Calculated properties

Q: What does DFT (PBEsol) give for LaInTe2 in R3m, rhombohedral (under uniaxial strain of +2% in the [11-20] direction)?
A: The cell volume per atom is 36.1 Å^3/atom.

Task: estimate the r2SCAN meta-GGA result for YC in R-3m, rhombohedral.
Answer: cell volume per atom 16.7 Å^3/atom

Q: What does r2SCAN meta-GGA give for YBO2Se in Cmc2_1, orthorhombic?
A: The cell volume per atom is 19.4 Å^3/atom.

Task: estimate the r2SCAN meta-GGA result for Si2Al in P4/mmm, tetragonal.
Answer: cell volume per atom 15.3 Å^3/atom

Q: What does r²SCAN+D3(BJ) give for Ga3AlP2As2 in Pmm2, orthorhombic (at p = 1 GPa)?
A: The cell volume per atom is 21.0 Å^3/atom.

Task: estimate the DFT-LDA result for Al4PSb3 in I-42m.
Answer: cell volume per atom 26.0 Å^3/atom

Task: estimate the N12 result for InS in Pnnm, orthorhombic ((100)-plane biaxial strain: +0.5%).
Answer: cell volume per atom 24.6 Å^3/atom
Experiment gives unstrained InS (Pnnm) a volume of 23.29 Å³/atom (diffraction).

Task: estimate the PBEsol+D3(BJ)-ATM result for CaCdNH in P63mc.
Answer: cell volume per atom 14.0 Å^3/atom

Task: estimate the MACE-MPA-0 (machine-learned potential) result for Sc2S in P63mc.
Answer: cell volume per atom 20.8 Å^3/atom

Q: What does HSE06 hybrid DFT give for Al5P2As2Sb in R3m, rhombohedral (at p = 3 GPa)?
A: The cell volume per atom is 22.3 Å^3/atom.

Task: estimate the r2SCAN meta-GGA result for Cd3HgTl4Cl4 in I-42m, tetragonal ((001)-plane biaxial strain: -1.2%).
Answer: cell volume per atom 29.3 Å^3/atom

Q: What does HSE06+D3 give for SrOCl in C2/m?
A: The cell volume per atom is 21.0 Å^3/atom.

Task: estimate the PET-OMat-S (machine-learned potential) result for YFe2Ga2C in P4/mmm, tetragonal ((001)-plane biaxial strain: -1.5%).
Answer: cell volume per atom 13.5 Å^3/atom

Q: What does WC give for half-Heusler LiZnAs (under uniaxial strain of +2% in the [110] direction)?
A: The cell volume per atom is 17.3 Å^3/atom.

Q: What does DFT (PBEsol) give for HgTl in Pm-3m?
A: The cell volume per atom is 26.4 Å^3/atom.
In the lab, it shows a volume of 25.64 Å³/atom (diffraction).

Task: estimate the r²SCAN+SOC result for FrLuSe2 in R-3m, rhombohedral ((10-10)-plane biaxial strain: +1.6%).
Answer: cell volume per atom 32.7 Å^3/atom

Task: estimate the HSE06 hybrid DFT result for Mo2Si in I4/mcm, tetragonal.
Answer: cell volume per atom 14.2 Å^3/atom

Task: estimate the HSE06 hybrid DFT result for CaCuO2 in P4/mmm, tetragonal (under uniaxial strain of -1% in the [100] direction).
Answer: cell volume per atom 11.7 Å^3/atom

Task: estimate the PET-OMat-S (machine-learned potential) result for rhombohedral BaTiO3 ((10-10)-plane biaxial strain: +1%).
Answer: cell volume per atom 13.7 Å^3/atom
In the lab, unstrained BaTiO3 (R3m) shows a volume of 12.85 Å³/atom (diffraction).

Q: What does MS1 give for TiAg2In in P4mm, tetragonal?
A: The cell volume per atom is 18.0 Å^3/atom.

Task: estimate the MACE-MPA-0 (machine-learned potential) result for InB2AsSb2 in P3m1, trigonal.
Answer: cell volume per atom 22.0 Å^3/atom

Task: estimate the DFT (PBEsol) result for Rb2MoCl4Br2 in I4/mmm, tetragonal.
Answer: cell volume per atom 28.5 Å^3/atom

Q: What does r²SCAN+D3(BJ)-ATM give for Ba2CaTaSe6 in C2/m, monoclinic?
A: The cell volume per atom is 28.7 Å^3/atom.

Task: estimate the r2SCAN meta-GGA result for In4AsPSb2 in I-4, tetragonal (under uniaxial strain of -1% in the [001] direction).
Answer: cell volume per atom 30.8 Å^3/atom

Task: estimate the r2SCAN meta-GGA result for Ti2In in Cmcm, orthorhombic.
Answer: cell volume per atom 18.4 Å^3/atom

Task: estimate the r²SCAN+rVV10 result for Sn6S2Se3Te in P2/m, monoclinic.
Answer: cell volume per atom 26.6 Å^3/atom

Q: What does AM05 give for AuPt3 in I4/mmm?
A: The cell volume per atom is 15.4 Å^3/atom.

Task: estimate the MS0 result for ZrTi2O in Imma, orthorhombic (remark: doubtful: the cells may differ in a second way, such as a distortion that only some of them made, so their differences needn't come from the stated change).
Answer: cell volume per atom 15.0 Å^3/atom
Experiment gives ZrTi2O (Cmmm) a volume of 15.04 Å³/atom (diffraction).

Q: What does HSE12s give for Sc9NiPd2 in Immm, orthorhombic?
A: The cell volume per atom is 21.2 Å^3/atom.

Task: estimate the DFT (PBEsol) result for fergusonite LaNbO4 in C2/c, monoclinic (under uniaxial strain of -0.8% in the [001] direction).
Answer: cell volume per atom 13.5 Å^3/atom
As measured, unstrained LaNbO4 (C2/c) has a volume of 13.85 Å³/atom (diffraction).

Task: estimate the PET-MAD-S 1.6 (machine-learned potential) result for Sn2Pb9Si in P3m1, trigonal.
Answer: cell volume per atom 38.4 Å^3/atom

Q: What does BEEF-vdW give for W2Al2S5O3 in P1?
A: The cell volume per atom is 16.2 Å^3/atom.